According to PET-OMAD-S (machine-learned potential), rhombohedral CdSn3Te4 (space group No. 166) has a formation energy per atom of -0.29 eV/atom.
According to TM, triclinic C4H12F4O2Se2Sn2 (space group No. 2) has a calculated E_gap of 3.67 eV.
At the DFT-PBEsol level, tetragonal Mn2Ir4InAl (space group No. 123) shows a formation energy per atom of -0.29 eV/atom.
According to BEEF-vdW, UPd2Ge2 (space group I4/mmm) (remark: not the ground state) has a density of states within about 0.2 eV of the Fermi energy of 1.312 states/eV per atom, a spin polarisation in the vicinity of the Fermi level of 46.24 % and a largest local magnetic moment (spin contribution) of 2.481 μ_B. As measured, it has an ordered moment of 1.97 μB (powder, for U, 4.2 K, neutron diffraction).
According to DFT-PBEsol, a sheet of AmOBr (+2.25% biaxial strain in its plane) has a largest local magnetic moment (spin contribution) of 5.330 μ_B, a strain energy of 7.131 meV per atom and a mean in-plane 2D stress (positive = tensile) of 1.984 N/m.
At the PET-OMAD-S (machine-learned potential) level, monoclinic InAl2As2Sb (space group No. 8) shows a lowest zone-centre optic mode frequency (negative when imaginary) of 56.01 cm-1.
According to HSE06+D3, trigonal TiZr3S4Se4 (space group No. 156) (ε_[1-100] = -0.5%, uniaxial) has an atomic volume of 23.5 Å3/atom.
According to mBEEF, tetragonal UPdBi2 (space group No. 129) (remark: doubtful: it includes the strain energy of another functional's geometry) has a formation energy per atom of -0.17 eV/atom.
At the DFT-r2SCAN level, Ta3VCo2 (space group Fmm2) (+1% uniaxial strain along [001]) shows a calculated E_gap of 0.00 eV.
According to r2SCAN+D3(BJ), Ta2Mo2S7Te (space group P3m1) (+0.5% uniaxial strain along [1-100]) has an average Poisson strain of -0.097 %.
According to DFT-r2SCAN, orthorhombic Zn5Ir6Al (space group No. 71) has a θD^el of 362.2 K.
At the r2SCAN+D3(BJ) level, triclinic TeCl (space group No. 2) shows a reciprocal of the direction-averaged inverse hole effective mass of 1.778 m_e.
At the DFT-PBEsol level, rock-salt lithium chloride (space group No. 225) shows a lattice constant a of 5.061 Å, a D_calc of 2.172 g cm⁻³, an average nearest-neighbor distance of 2.530 Å and a minimum distance from Li to any other atom of 2.530 Å. In experiments on LiCl (Fm-3m), a = 5.14 Å (298 K) and the density is 2.1 g/cm³ (298 K).
According to rev-vdW-DF2, trigonal Nb3PtS8 (space group No. 164) has an atomic volume of 19.1 Å3/atom.
According to r2SCAN+rVV10, cubic CoCuP (space group No. 216) has a density of states within about 0.2 eV of the Fermi energy of 0.776 states/eV per atom and an average band velocity magnitude at EF of 4.661 10⁵ m/s.
According to Hartree-Fock, trigonal BeHg5Te6 (space group No. 156) has a calculated E_gap of 5.77 eV.
According to DFT-HSE06, trigonal LaLuAl2O6 (space group No. 164) (at 20 GPa) has a calculated minimum direct energy gap of 5.924 eV.
According to DFT-PBEsol, monoclinic In8Ga3 (space group No. 12) (remark: doubtful: the k-mesh, or the interpolation on it, may be too coarse) has a formation energy per atom of 0.03 eV/atom.
According to mTASK, TiTaNiCu2 (space group P4/nmm) (-3.6% biaxial strain in the (110) plane) has a density of states within about 0.2 eV of the Fermi energy of 0.480 states/eV per atom.
At the DFT-PBEsol level, orthorhombic Cs3Na6SbAs2O12 (space group No. 23) shows a formation energy per atom of -1.70 eV/atom.
According to BEEF-vdW, PbHg3Te4 (space group P-43m) has a Poisson's ratio from the Hill-averaged bulk and shear moduli of 0.438, a polycrystalline longitudinal elastic wave velocity vl of 2.171 km/s, a shear sound speed (polycrystalline) of 0.723 km/s and a θD^el of 70.73 K.
At the DFT-r2SCAN level, CdSnSeTe (space group I-4m2) (remark: doubtful: it includes the strain energy of another functional's geometry) shows a formation energy per atom of -0.40 eV/atom.
According to SevenNet-l3i5 (machine-learned potential), NiGeO3 (space group R32) has a compression modulus of 185 GPa.
According to vdW-DF-cx, LiNbF6 (space group R-3) (remark: doubtful: it relaxed to a cell whose proportions differ from the given one's by over 8%) has a Hill-averaged shear modulus GH of 16.22 GPa, a polycrystalline Young's modulus (Hill) of 37.15 GPa, a C11 of 34.48 GPa, a C12 of -1.95 GPa and a C13 of 13.18 GPa.
According to DFT-PBEsol, monoclinic Sr2SnGeO6 (space group No. 12) (lattice fixed to that of Sr2SnRuO6) has a calculated minimum direct energy gap of 1.105 eV.
At the rev-vdW-DF2 level, trigonal B2NSb (space group No. 156) shows a formation energy per atom of 0.75 eV/atom.
According to rMS-RPBEl, BaYMn4P4 (space group P4/mmm) has a density of states within about 0.2 eV of the Fermi energy of 0.341 states/eV per atom, a spin polarisation in the vicinity of the Fermi level of -10.03 % and a largest local magnetic moment (spin contribution) of 1.875 μ_B.
According to DFT-HSE06, monoclinic Mg2AgAu3Hg10 (space group No. 8) (lattice fixed to that of Mg2AgAu3Zn10) (remark: doubtful) has a density of states within about 0.4 eV of the Fermi energy of 0.206 states/eV per atom.
According to DFT-r2SCAN, orthorhombic MgVO3 (space group No. 63) (biaxially strained by -3% in the (010) plane) has a largest local magnetic moment (spin contribution) of 1.020 μ_B, an optical transition energy (median) of 7.437 eV and an average in-plane normal stress (+ tensile, − compressive) of -6.724 GPa.
According to DD-RSH-CAM, tetragonal PH4Br (phosphonium bromide) (space group No. 129) has a calculated minimum direct energy gap of 6.522 eV.
At the DFT (LDA) level, orthorhombic ordered Mg0.5Cd0.5Se (space group No. 38) (biaxially strained by +1% in the (100) plane) shows a calculated minimum direct energy gap of 1.122 eV.
At the DFT-r2SCAN level, Sc2PSb (space group P63/mmc) (on the lattice of Sc2PBi) shows a compression modulus of 75 GPa.